Computed values

LAK predicts that ScInN<sub>2</sub> [No. 166] ((10-10)-plane biaxial strain: -2%) has a computed electronic band gap of 2.50 eV.
HSE06@PBE predicts that rock-salt BaSe (ε<sub>biax</sub> = +1.5% in the (001) plane, all other strains zero) has a computed electronic band gap of 2.75 eV. In experiments on unstrained BaSe (Fm-3m), the band gap is 3.7 eV.
HSE gives BiVO<sub>4</sub> [No. 125] (ε<sub>biax</sub> = +2% in the (001) plane, all other strains zero) a computed electronic band gap of 2.53 eV.
optB88-vdW predicts that MoPd2Co3Si3 [Amm2] has a computed electronic band gap of 0.00 eV.
GLLB-SC gives BaZnOS [No. 63] ((100)-plane biaxial strain: +3.6%) a computed electronic band gap of 4.39 eV. In the lab, unstrained BaZnOS (Cmcm) shows a band gap of 3.9 eV (powder, diffuse reflectance).
HSE06@PBE gives delafossite AgInO<sub>2</sub> [No. 166] a computed electronic band gap of 1.50 eV. Measurements on AgInO2 (R-3m) find an optical gap of 2.1 eV (from a Tauc plot, at an unstated temperature, by diffuse reflectance, on a powder).
HSE predicts that Sn<sub>5</sub>Ge<sub>7</sub>Si<sub>4</sub> [No. 156] (remark: doubtful: the step to a band edge, which was taken from another method's bands, may not hold here) has a computed electronic band gap of 0.00 eV.
r²SCAN+SOC gives zinc-blende HgSe ((001)-plane biaxial strain: +0.75%) a computed electronic band gap of 0.00 eV. When unstrained HgSe (F-43m) is measured, the band gap is 0.0 eV (zero-gap material).
HSE06@PBE gives LaYTa<sub>2</sub>O<sub>8</sub> [No. 3] (uniaxial [010] strain of +1%) a computed electronic band gap of 5.87 eV.
GW (G0W0@PBE) gives BaO [No. 129] a computed electronic band gap of 4.64 eV. Experimentally, BaO (rocksalt, Fm-3m) has a band gap of 4.0 eV.
r²SCAN predicts that Sr2NiMoO6 [Fm-3m] has a computed electronic band gap of 1.64 eV. In the lab, Sr2NiMoO6 (I4/m) shows a band gap of 2.1 eV (nanostructure, optical absorption).
GGA-PBE predicts that Fe<sub>4</sub>Co [No. 69] (uniaxial [010] strain of -1%) has a computed electronic band gap of 0.00 eV.
PBE0@PBE predicts that CsAgH<sub>4</sub>SO<sub>5</sub> [No. 8] has a computed electronic band gap of 5.17 eV.
PBE0@PBE gives GaAl<sub>2</sub>P<sub>3</sub> [No. 8] (uniaxial [001] strain of +3%) a computed electronic band gap of 2.88 eV.
HSE06@PBE gives Hf<sub>2</sub>SnSiO<sub>8</sub> [No. 119] ((100)-plane biaxial strain: -1%) a computed electronic band gap of 5.20 eV.
r²SCAN+rVV10 gives Sn4Si4C5Ge3 [P3m1] (-1.2% biaxial strain in the (0001) plane) a computed electronic band gap of 0.00 eV.
GGA-PBE predicts that CeZrNi4 [F-43m] (-3% biaxial strain in the (001) plane) has a computed electronic band gap of 0.00 eV.
GW (G0W0@PBE) gives epsilon-FeSi [No. 198] ((111)-plane biaxial strain: +1%) a computed electronic band gap of 0.29 eV. Measurements on unstrained FeSi (B20, P213) find a band gap of 0.05 eV (at low temperature, approximate).
GGA-PBE gives ScSn<sub>2</sub> [No. 141] a computed electronic band gap of 0.00 eV.
GLLB-SC predicts that CaPbHfTiO<sub>6</sub> [No. 6] (P = 6 GPa) has a computed electronic band gap of 4.00 eV.
LDA predicts that Cu2CoPtAl4 [Cmmm] (+2% biaxial strain in the (100) plane) has a computed electronic band gap of 0.00 eV.
HSE gives GeSn<sub>3</sub>Zn<sub>2</sub>O<sub>6</sub> [No. 99] a computed electronic band gap of 2.00 eV.
WC gives a 2D sheet of MgCuClBr₃ a computed electronic band gap of 0.00 eV.
HSEsol predicts that CaTiO3 [Amm2] has a computed electronic band gap of 3.73 eV. Experimentally, CaTiO3 (orthorhombic perovskite, Pnma) has a band gap of 3.5 eV.
HSE03 predicts that α-GeTe ((0001)-plane biaxial strain: +1%) has a computed electronic band gap of 0.63 eV. Experiment gives unstrained GeTe (R3m) an optical gap of 0.8 eV (crystalline, approximate absorption edge, probably Burstein-shifted above the true gap).
r²SCANh predicts that Y<sub>4</sub>Sb<sub>2</sub>Se<sub>3</sub> [No. 215] (with the lattice vectors of Y<sub>4</sub>Sb<sub>2</sub>Te<sub>3</sub>) has a computed electronic band gap of 1.03 eV.
GGA-PBE predicts that a sheet of In<sub>2</sub>Ga<sub>4</sub>Se<sub>3</sub>S<sub>3</sub> (uniaxial strain ε<sub>xx</sub> = +1.5%, x ∥ shortest lattice vector) has a computed electronic band gap of 1.90 eV.
HSE06@PBE gives Mo<sub>4</sub>S<sub>6</sub>SeTe [No. 6] (P = 4 GPa) a computed electronic band gap of 0.76 eV.
r²SCAN gives ThTc<sub>2</sub>Si<sub>2</sub> [No. 139] a computed electronic band gap of 0.00 eV.
HSE06@PBE predicts that B<sub>2</sub>NP [No. 187] has a computed electronic band gap of 0.68 eV.
HSE06@PBE predicts that a sheet of In<sub>6</sub>TeS<sub>2</sub>Se<sub>3</sub> (-1.2% equibiaxial in-plane strain) has a computed electronic band gap of 2.37 eV.
GGA-PBE predicts that Mg<sub>2</sub>TiO<sub>4</sub> [No. 227] (with the lattice vectors of Mg<sub>2</sub>SiO<sub>4</sub>) has a computed electronic band gap of 4.76 eV.